First-principles data

## Ga2AlN2P [P3m1]
PET-MAD-S 1.6 (machine-learned potential) results
stiffness matrix element C44: 69.53 GPa

## PtAgCuAl [Pmmm], +1% biaxial strain in the (001) plane
PBE results
atomic volume: 15.0 Å³/atom

## Bi2Se2Te, two-dimensional structure, +1.6% biaxial strain in its plane
PBEsol results
calculated band gap Eg: 1.00 eV

## Zn2SeTe [R3m]
PET-OMat-S (machine-learned potential) results
modulus of rigidity (Hill average): 22.72 GPa
E_Hill: 58.79 GPa
stiffness matrix element C11: 83.46 GPa
stiffness matrix element C12: 31.83 GPa
stiffness matrix element C13: 27.23 GPa
stiffness matrix element C33: 88.90 GPa

## ordered Cs0.5K1.5Se3 [No. 8]
PBEsol results
calculated band gap Eg: 0.71 eV

## Hg3Mg3Se2Te4 [No. 156]
PBEsol results
incompressibility: 41 GPa

## W2Se3S, sheet, +3% uniaxial strain along a shortest lattice vector
PBE results
mh* (harmonic average over directions): 0.414 m₀
E(ε) − E(0): 9.505 meV per atom
uniaxial stress as force per unit width (positive for tension): 3.179 N/m

## InNi2Sb [No. 25], at 4 GPa
optB88-vdW results
DOS near EF (about ±0.2 eV): 0.395 states/eV per atom
avg. Fermi velocity vF: 5.371 10⁵ m/s

## ilmenite TiMgO3
GW (G₀W₀@PBEsol) results
calculated band gap Eg: 5.77 eV
experiment: band gap = 3.7 eV (298 K)

## ordered Hf0.5Ti0.5C [No. 65]
LDA results
remark: doubtful
avg. Fermi velocity vF: 5.669 10⁵ m/s

## MgSiN2 [No. 160], -1.5% biaxial strain in the (0001) plane
HSE06@PBE results
calculated band gap Eg: 3.00 eV
experiment: unstrained MgSiN2 (wurtzite-type superstructure, orthorhombic, Pna21): band gap = 5.6 eV (powder, X-ray absorption and emission spectroscopy)

## GaCo [No. 221], on the lattice of CoFe
PBE results
net magnetization: 0.00 μB/atom